DFT results

monoclinic K4HClBr2 (space group P2/m), +0.75% biaxial strain in the (001) plane
functional: PBEsol+D3
volume: 30.7 Å³/atom

monoclinic Mg3GeC2N6 (space group C2/m)
functional: DFT (r2SCAN)
volume: 11.7 Å³/atom

tetragonal NaBaAgVSe4 (space group I-4)
functional: HISS
volume: 27.3 Å³/atom

monoclinic Li3BrICl (space group Cc)
functional: PET-OMAD-S (machine-learned potential)
volume: 25.0 Å³/atom

tetragonal mercury indium selenide (space group P-42m)
functional: HSE12
volume: 29.3 Å³/atom
measured: HgIn2Se4 (I-4): volume = 28.00 Å³/atom (diffraction)

rhombohedral CdIn2SnO6 (space group R3), +1.5% uniaxial strain along [1-100]
functional: DFT (LDA)
volume: 12.6 Å³/atom

Pt3SO5 (space group R3)
functional: r2SCAN+D3(BJ)
volume: 12.9 Å³/atom

La2Pd4PtAu3Ag2 (space group Pm)
functional: hybrid DFT (HSE06)
volume: 19.3 Å³/atom

anticotunnite lithia, +1.6% uniaxial strain along [100]
functional: DFT-PBEsol
volume: 7.7 Å³/atom
measured: unstrained Li2O (Fm-3m): volume = 8.26 Å³/atom (diffraction)

Hg2SnSiAs4 (space group I-4), -1% biaxial strain in the (001) plane
functional: SG4
volume: 25.7 Å³/atom

orthorhombic Zn2HfO4 (space group Cmmm)
functional: MS2
volume: 11.8 Å³/atom

BeZn4S4Se (space group Imm2)
functional: optPBE-vdW
volume: 19.8 Å³/atom

cubic Pd2AgZn (space group Fm-3m), at 12 GPa
functional: DFT-PBEsol
volume: 13.8 Å³/atom

tetragonal Fr2KSbH2F4 (space group I4/mmm)
functional: DFT (r2SCAN)
volume: 21.8 Å³/atom

tetragonal zinc tin arsenide (space group P-4m2)
functional: DFT (r2SCAN)
volume: 25.3 Å³/atom
measured: ZnSnAs2 (I-42d): volume = 25.04 Å³/atom (diffraction)

Ba3STe2 (space group I4/mmm)
functional: PBEsol+D3(BJ)
volume: 37.2 Å³/atom

orthorhombic Al4N3P (space group Pmm2)
functional: hybrid DFT (HSE06)
volume: 12.3 Å³/atom

rhombohedral ordered Cd0.8Mg0.2S0.8Se0.2 (space group R3m)
functional: r2SCAN0+SOC
volume: 25.2 Å³/atom

Ga3P2As (space group P3m1), -1.5% biaxial strain in the (0001) plane
functional: MS2
volume: 21.0 Å³/atom

V6WMo (space group P4/mmm)
functional: DFT (LDA)
volume: 13.2 Å³/atom

tetragonal MgFePt2 (space group P4/mmm), +0.5% biaxial strain in the (001) plane
functional: revTPSS
volume: 14.5 Å³/atom

Pd2S2IBr3 (space group Pm)
functional: r2SCAN+rVV10
volume: 23.8 Å³/atom

tetragonal Ti2Al (space group I4/mmm)
functional: HISS+SOC
volume: 16.2 Å³/atom

monoclinic ScBi3Se4Te2 (space group Cm)
functional: r2SCAN+D3(BJ)
volume: 30.0 Å³/atom